| Compound | Symmetry | System | Functional | Remark | Result | observed |
|---|---|---|---|---|---|---|
| h-boron nitride | P63/mmc, no. 194 | at 4.5 GPa | GW (G₀W₀@PBE) | - | computed min. direct gap 4.691 eV | BN (hexagonal (h-BN), P63/mmc): smallest direct gap 6.4 eV (film, 300 K, photocurrent spectroscopy) |
| PTaC2 | P3m1, no. 156 | - | PBE+D3(BJ) | - | crystal density 7.533 g/cm^3; average distance from each atom to its closest neighbor 1.941 Å; cell length a 3.109 Å; unit-cell parameter c 18.64 Å; mean first-shell distance at the P site 1.878 Å | - |
| Ga2Al2AsP3 | Fmm2, no. 42 | - | GGA-PBE | - | E_f -0.49 eV atom⁻¹ | - |
| In2GaAlP4 | I-4, no. 82 | (100) plane strained biaxially by +2%, remaining dimensions unchanged | PBE0@PBE | - | computed Eg 2.59 eV | unstrained Al0.25Ga0.25In0.5P (alloy, F-43m): band gap 2.25 eV (disordered alloy, at direct-indirect crossover composition) |
| Ni2GaBi | Pmn21, no. 31 | - | revPBE | - | electronic density of states near the Fermi level (within about 0.2 eV) 0.605 states/eV per atom | - |
| Ba2CaWO6 | Fm-3m | - | GGA-PBEsol | - | crystal density 6.693 g/cm^3; average distance from each atom to its closest neighbor 2.171 Å; cell length a 8.387 Å; Ba-site bond length averaged over the 12 nearest neighbours 2.970 Å | a = 8.388 Å |
| GaAl6As6P | R3m | - | optB88-vdW | - | V/N 23.2 A^3/atom | - |
| As2Se3 | - | sheet, +0.8% biaxial strain in its plane | r²SCAN | doubtful: it relaxed to a cell whose proportions differ from the given one's by over 8%; without LO-TO splitting | maximum zone-center phonon frequency (no LO-TO splitting) 292 cm^-1 | - |
| Sc8InGaAl2N12 | P-1, no. 2 | (001) in-plane biaxial strain of -3% | HSE06 | - | computed min. direct gap 1.759 eV | - |
| Ba2YNbO6 | Fm-3m | -2% biaxial strain in the (111) plane | GGA-PBEsol | - | average electron effective mass 0.62 m₀ | - |
| 3R-gallium selenide | - | (0001) in-plane biaxial strain of +1.5% | PET-OMat-S+D3(BJ) (machine-learned potential) | - | strain energy Es 3.636 meV atom⁻¹; average in-plane normal stress (+ tensile, − compressive) 1.557 GPa | - |
| CrSi2-type tantalum digermanide | - | (0001) in-plane biaxial strain of +0.75% | CHGNet 0.3.0 (machine-learned potential) | - | strain energy Es 1.201 meV atom⁻¹; average in-plane normal stress (+ tensile, − compressive) 1.441 GPa | - |
| CuNi3In2 | P-6m2 | -0.5% biaxial strain in the (0001) plane | GGA-PBEsol | doubtful | average in-plane normal stress (+ tensile, − compressive) -1.387 GPa | - |
| Ti4CdAlC2 | P-6m2, no. 187 | - | GGA-PBE | - | electronic density of states near the Fermi level (within about 0.2 eV) 0.533 states/eV per atom | - |
| C15 CaPd2 | Fd-3m, no. 227 | at 3 GPa | r²SCAN | without LO-TO splitting | maximum zone-center phonon frequency (no LO-TO splitting) 266 cm^-1 | - |
| cubic PbZrO3 | Pm-3m | - | MACE-MPA-0+D3(BJ) (machine-learned potential) | - | longitudinal acoustic velocity (polycrystalline average) 5.848 km/s; transverse wave speed cT in a polycrystalline solid 3.120 km/s; θD from elastic constants 424.0 K | - |
| hafnium diselenide | - | two-dimensional crystal, cell parameters taken from HfS2 | GGA-PBE | - | ionisation energy 5.20 eV | - |
| LiAuI4 | P21/c, no. 14 | (001) in-plane biaxial strain of +1% | LDA | - | computed Eg 0.35 eV | - |
| CaCdZnSb2 | P3m1 | - | GGA-PBEsol | doubtful | electronic density of states near the Fermi level (within about 0.2 eV) 0.031 states/eV per atom | - |
| ScInN2 | P3m1, no. 156 | cell parameters taken from ScGaN2 | GGA-PBE | - | computed min. direct gap 1.978 eV | - |
| Fe3Pt2Ni3 | Pmmm | +1.5% shear strain between [100] and [010] | r²SCAN | - | magnetization M 1.55 μB per atom | - |
| Li2TaNbO6 | C2, no. 5 | +0.5% uniaxial deformation along [010] | WC | - | strain energy Es 0.146 meV atom⁻¹; uniaxial stress (+ tensile, − compressive) 0.802 GPa | - |
| cubic BaMoO3 | - | (110) in-plane biaxial strain of +2% | vdW-DF-C09 | doubtful: the k-mesh, or the interpolation on it, may be too coarse | electronic density of states near the Fermi level (within about 0.2 eV) 0.393 states/eV per atom | - |
| WReS2Se2 | P-6m2, no. 187 | - | SCAN | - | DOS at the Fermi level 0.320 states/eV per atom; spin polarisation near the Fermi level 56.75 %; maximum local spin moment 0.520 Bohr magnetons | - |
| W2MoSi6 | C222, no. 21 | -0.5% uniaxial deformation along [001] | r²SCAN+rVV10 | - | V/N 13.2 A^3/atom | - |
| W2SeTe3 | - | sheet, +1.5% uniaxial strain in its plane, at right angles to a shortest lattice vector | GGA-PBE | doubtful | ionisation energy 4.65 eV | - |
| In2NSb | R-3m, no. 166 | - | GGA-PBE | - | electronic density of states near the Fermi level (within about 0.2 eV) 0.432 states/eV per atom; mean magnitude of the group velocity on the Fermi surface 6.896 10⁵ m/s | - |
| MgCdZnO3 | P3m1, no. 156 | (0001) in-plane biaxial strain of +0.5% | HSE06 | - | computed min. direct gap 1.312 eV | - |
| Ba2CdHgSe4 | Pmn21, no. 31 | - | HSE06@PBE | - | computed min. direct gap 1.803 eV | - |
| MnFe2CoNi8 | Pmm2, no. 25 | (010) in-plane biaxial strain of +1.6% | GGA-PBEsol | - | electronic density of states near the Fermi level (within about 0.4 eV) 0.868 states/eV per atom; spin polarisation near the Fermi level -40.71 %; maximum local spin moment 3.198 Bohr magnetons | - |
| LaFe2Si2 | I4/mmm | - | GGA-PBE | - | V/N 16.3 A^3/atom | - |
| Ta2VC3 | I4/mmm, no. 139 | - | PET-OMat-S (machine-learned potential) | - | elastic stiffness coefficient c44 154.6 GPa | - |